Simulation summary

1. Hg2ZnSSe2 (Imm2): Stillinger-Weber (force field) V/N 25.2 Å³/atom
2. Nb₆Mn₄CoPd (I4/mmm, No. 139): r2SCAN V/N 15.5 Å³/atom
3. K₂TlPO₄ (I-42m, No. 121): r2SCAN V/N 17.8 Å³/atom
4. CaO₂ (calcium peroxide) (Immm, No. 71): AM05 V/N 12.7 Å³/atom
5. Al3PAs2 (I-4m2), -2% biaxial strain in the (001) plane: r2SCAN V/N 21.6 Å³/atom
6. Ga4PAsSb2 (Pmm2), -1.5% uniaxial strain along [010]: LDA V/N 24.0 Å³/atom
7. AgCuIn₂S₄ (I-4, No. 82): PBEsol V/N 22.2 Å³/atom
8. CdSnO₃ (cadmium metastannate) (R-3c, No. 167): r2SCAN V/N 12.3 Å³/atom
9. TaIr₅ (Cmmm, No. 65), under biaxial strain of -0.75% in the (001) plane: r2SCAN V/N 14.5 Å³/atom
10. MgGeAs2 (I-42d), at 1.5 GPa: r2SCAN V/N 24.1 Å³/atom
11. m-hafnium oxide, at 4 GPa: HSE06 V/N 11.1 Å³/atom [experiment: HfO2 (P21/c) at ambient pressure: volume 11.53 Å³/atom (diffraction)]
12. BaLaGa₄ (P6/mmm, No. 191): HSE12s V/N 26.6 Å³/atom
13. Ti5TaAu2 (P-4m2): r²SCAN+D3(BJ)-ATM V/N 16.4 Å³/atom
14. Rb₂CdO₂ (I4/mmm, No. 139): r2SCAN V/N 24.5 Å³/atom
15. RbCs2As (Fm-3m): AM05 V/N 42.3 Å³/atom
16. Cs2PdS2 (Immm): MS1 V/N 30.1 Å³/atom
17. NbW₃Al₄ (Pm, No. 6): HSE06 V/N 15.6 Å³/atom
18. CsCl-type CoFe, under biaxial strain of +1.2% in the (110) plane: PBEsol V/N 11.2 Å³/atom [experiment: unstrained CoFe (Pm-3m): volume 11.66 Å³/atom (diffraction)]
19. YSc₅AlN₇ (R3m, No. 160), -2% [1-100] uniaxial strain: PBEsol V/N 11.1 Å³/atom
20. Mg₂CuGa₃ (Pmm2, No. 25): r2SCAN V/N 17.0 Å³/atom
21. Pd₃Cu (Pmmm, No. 47): r2SCAN V/N 14.2 Å³/atom
22. Mn2VO4 (C2/m): MACE-MPA-0 (machine-learned potential) (remark: not the ground state) V/N 13.0 Å³/atom
23. Mg₂Pt₄Ag₂B (I4/mmm, No. 139): PBEsol V/N 15.0 Å³/atom
24. BaO (F-43m): rigid-ion Morse (force field) V/N 28.6 Å³/atom